Q: What does DFT-PBEsol give for ZnPb3SSe3 [Amm2, #38] (pressure: 2 GPa)?
A: The volume per atom is 26 Å^3/atom.

Task: estimate the PET-OMat-S (machine-learned potential) result for H6FeO3F3 [R3m, #160] (remark: not the ground state; doubtful: it relaxed to a cell whose proportions differ from the given one's by over 8%).
Answer: volume per atom 11 Å^3/atom

Task: estimate the hybrid DFT (HSE06) result for Pd4Au [Immm, #71] (remark: doubtful: it relaxed to a cell whose proportions differ from the given one's by over 8%).
Answer: volume per atom 15 Å^3/atom

Task: estimate the DFT-PBEsol result for TiGeO4 [I-4, #82] (+0.75% isotropic strain within the (001) plane).
Answer: volume per atom 21 Å^3/atom

Task: estimate the DFT-PBEsol result for AuAg [Pmma, #51].
Answer: volume per atom 17 Å^3/atom

Task: estimate the r2SCAN+rVV10 result for IrGa4Al [I4/mcm] (-1.2% biaxial strain in the (001) plane).
Answer: volume per atom 16 Å^3/atom

Q: What does DFT (r2SCAN) give for In3Al3N3P2As [P1, #1]?
A: The volume per atom is 17 Å^3/atom.

Q: What does HSE06+D3 give for HgI [I4/mmm] (-3% biaxial strain in the (001) plane)?
A: The volume per atom is 35 Å^3/atom.
As measured, unstrained HgI (I4/mmm) has a volume of 34.92 Å³/atom (150 K, diffraction).

Task: estimate the PET-OMat-S (machine-learned potential) result for PbCuDy [P4/nmm, #129].
Answer: volume per atom 26 Å^3/atom

Task: estimate the PET-OMat-S (machine-learned potential) result for CsHgN3O6 [R3].
Answer: volume per atom 17 Å^3/atom

Task: estimate the MACE-MPA-0 (machine-learned potential) result for Zr2Ca2N5 [P4/mmm, #123].
Answer: volume per atom 15 Å^3/atom

Task: estimate the hybrid DFT (HSE06) result for Tl2GeClBr5 [I4mm, #107].
Answer: volume per atom 31 Å^3/atom

Q: What does DFT (r2SCAN) give for Zn2CuAu [Pmmn, #59] (-0.8% isotropic strain within the (001) plane)?
A: The volume per atom is 14 Å^3/atom.
In experiments on unstrained Zn2CuAu (Fm-3m), the volume is 14.26 Å³/atom (diffraction).

Task: estimate the DFT (r2SCAN) result for Ni3Mn3Fe [R3m, #160] ([0001] axis strained uniaxially by -0.8%).
Answer: volume per atom 10 Å^3/atom

Q: What does r2SCAN+rVV10 give for Ca2TeCl2 [P-3m1]?
A: The volume per atom is 28 Å^3/atom.

Task: estimate the r2SCAN+D3(BJ) result for PN2F5 [Immm, #71] (remark: doubtful: two programs disagree under rev-vdW-DF2).
Answer: volume per atom 14 Å^3/atom

Q: What does HISS give for VTaO4 [P2/c]?
A: The volume per atom is 11 Å^3/atom.

Task: estimate the DFT (LDA) result for Ga2B2N3As [P3m1, #156] (pressure: 2 GPa).
Answer: volume per atom 11 Å^3/atom

Q: What does DFT (r2SCAN) give for Cd5MnZrHf5 [Imm2, #44]?
A: The volume per atom is 20 Å^3/atom.

Task: estimate the SevenNet-l3i5 (machine-learned potential) result for In3Co2Ag4Au3 [P3m1, #156].
Answer: volume per atom 18 Å^3/atom

Q: What does BEEF-vdW give for ZnKN3O6 [R3, #146]?
A: The volume per atom is 13 Å^3/atom.

Q: What does DFT-PBEsol give for MnHgNa2Cl6 [R3, #146] (AFM, alternating (0001) planes)?
A: The volume per atom is 23 Å^3/atom.

Q: What does DFT (r2SCAN) give for NiIr2Si2 [P3m1, #156]?
A: The volume per atom is 15 Å^3/atom.

Task: estimate the DFT (r2SCAN) result for VTiMnSe4 [Cm, #8] (all spins aligned parallel).
Answer: volume per atom 21 Å^3/atom